DFT results

Crystal, Space group, Case, Theory, Volume [Å³ per atom], expt.
AsF5, "P63/mmc, #194", -, optB88-vdW, 13.0, volume 15.42 Å³/atom (diffraction)
ReMoSe4, P-6m2, -, PBE+D3(BJ), 19.4, -
NiAsS3, "C2/m, #12", -, rev-vdW-DF2, 18.3, -
cubic perovskite RbZnF3, -, -, PBEsol, 13.8, RbZnF3 (P63/mmc): volume 14.50 Å³/atom (diffraction)
zinc gallium aluminum oxide (Zn2Ga3AlO8), "R-3m, #166", ε_biax = -1.5% in the (0001) plane, PBEsol, 10.0, -
GeMgO2, "P21/m, #11", -, PBEsol, 13.4, -
titanium vanadium molybdenum nitride (Ti4V3MoN4), "Pmm2, #25", -, PBEsol, 11.7, -
WC-type NbN, P-6m2, -2.4% biaxial strain in the (0001) plane, MACE-MPA-0 (machine-learned potential), 10.6, unstrained NbN (P-6m2): volume 10.44 Å³/atom (diffraction)
Cu2ZnSnSSe3, Cm, +2% biaxial strain in the (001) plane, PBEsol+D3(BJ), 21.4, -
cubic spinel CdIn2O4, -, ε_biax = +0.8% in the (001) plane, PET-MAD-S 1.6 (machine-learned potential), 13.9, unstrained CdIn2O4 (Fd-3m): volume 13.75 Å³/atom (diffraction)
zirconium chromium nitride (Zr4Cr3N7), "C2/m, #12", uniaxial strain ε = -2% along [100], MACE-MPA-0 (machine-learned potential), 10.6, -
Au2Bi, P63/mmc, at 1.5 GPa, r2SCAN, 21.6, Au2Bi (Fd-3m) at ambient pressure: volume 20.87 Å³/atom (diffraction)
lithium manganese selenide (LiMn2Se4), "Fd-3m, #227", -, PBE, 21.1, -
cubic perovskite CaHfO3, "Pm-3m, #221", -, PBE, 14.0, -
orthorhombic tridymite (SiO2), C2221, +0.75% uniaxial strain along [100], non-SCC DFTB (tight binding), 14.1, unstrained SiO2 (C2221): volume 15.08 Å³/atom (diffraction)
hafnium zirconium titanium nitride (Hf3Zr2TiN6), "Cm, #8", uniaxial strain ε = +0.5% along [100], PBE, 11.6, -
strontium calcium zirconium oxide (SrCaZr2O6), "P4/mmm, #123", -, r2SCAN, 14.1, -
Cu-Al compound CuAl7, "C2/m, #12", 6 GPa, PBEsol, 14.6, -
CuPt-ordered Ga0.5Al0.5As, "R3m, #160", uniaxial strain ε = +1.5% along [1-100], GFN1-xTB (tight binding), 23.0, -
gallium aluminum phosphide (Ga4Al3P7), "R3m, #160", ε_biax = -1% in the (0001) plane, PET-OMat-S (machine-learned potential), 20.6, -
zinc indium selenide (ZnIn2Se4), "Fd-3m, #227", -, PBE, 26.4, ZnIn2Se4 (I-4): volume 26.60 Å³/atom (diffraction)
Ba-Zn-Bi compound Ba2ZnBi2, "Ibam, #72", -, PBEsol+D3(BJ), 34.7, "volume 36.96 Å³/atom (200 K, diffraction)"
ScAlN2, P4/mmm, -, PBE, 10.2, -
zirconium tantalum nitride (Zr2Ta3N5), "R-3m, #166", 20 GPa, MACE-MPA-0 (machine-learned potential), 10.8, -
NdOI, "P4/nmm, #129", -, PBE+D3(BJ), 24.3, -
Hg6S5Se, "P3m1, #156", -, Stillinger-Weber (force field), 25.6, -
PbSn, R-3m, -, LDA, 28.2, -
WO2Cl2, "Pmc21, #26", uniaxial strain ε = -1% along [100], rev-vdW-DF2, 23.5, -
tantalum vanadium sulfide (TaVS5), "I4mm, #107", 2 GPa, PET-MAD-S 1.6 (machine-learned potential), 30.5, -
gallium nitride (GaN), "P-6m2, #187", -, GFN1-xTB (tight binding), 11.7, GaN (P63mc): volume 11.52 Å³/atom (diffraction)
Ti-Mo compound TiMo, "Cmmm, #65", -, WC, 15.5, -
K2SeBr6, "Fm-3m, #225", -, r2SCAN, 32.1, volume 30.91 Å³/atom (diffraction)